Computed values

compound & space group & case & theory & remark & result & expt. \\
\hline
layered hexagonal (held flat) AlN with Sc on 33.3% of the cation sites & - & clamped to the wurtzite phase's (0001) plane at -1% biaxial strain, one quasi-random Al32Sc16N48 cell & PBEsol & not checked against measurements & a-axis lattice parameter 3.236 Å; c 4.503 Å & - \\
SnSr & Cmcm & axes c < a < b & r²SCAN & - & a-axis length 5.093 Å; lattice parameter b 12.085 Å; lattice constant c 4.534 Å & a = 5.064, b = 12.04, c = 4.494 Å (diffraction, on the paper's own axes) \\
layered hexagonal (held flat) Ga0.75Sc0.25N with La on 12.5% of the cation sites & - & stress-free, one quasi-random Ga30Sc12La6N48 cell & r²SCAN+rVV10 & not checked against measurements & a-axis lattice parameter 3.526 Å; c 4.744 Å & - \\
cubic rocksalt (B1) AlN with 16.7% dysprosium substitution on the cation sublattice & - & stress-free, one quasi-random Al40Dy8N48 cell & r²SCAN+rVV10 & not checked against measurements & a-axis lattice parameter 4.238 Å & - \\